We ran DFT-LDA on NaInTe2 (space group I4/mcm) and found that its volume is 29.5 A^3/atom. In experiments on it, the volume is 31.53 Å³/atom (diffraction).
When monoclinic ordered Sn0.25Si0.75O2 (space group C2/m) is calculated with rigid-ion Morse (force field), the volume is 9.2 A^3/atom.